Calculated properties

* tetragonal zircon BVO, -0.8% [100] uniaxial strain: PBEsol atomic volume 14.2 Å³ per atom; vs lab value: unstrained BiVO4 (I41/amd): volume = 14.63 Å³/atom (diffraction)